Calculated properties

Q: What does r2SCAN give for Sr2Rh3CuP4 [P-4m2]?
A: The volume is 18.4 Å³ per atom.

Q: What does r2SCANh give for La3BN4 [Pnma]?
A: The volume is 15.4 Å³ per atom.

Task: estimate the HSE06 result for Be2SiO4 [I-42d].
Answer: volume 8.1 Å³ per atom
In experiments on Be2SiO4 (R-3), the volume is 8.85 Å³/atom (diffraction).

Q: What does PBE give for CrBO3 [C2/m]?
A: The volume is 8.8 Å³ per atom.
As measured, CrBO3 (R-3c) has a volume of 8.59 Å³/atom (diffraction).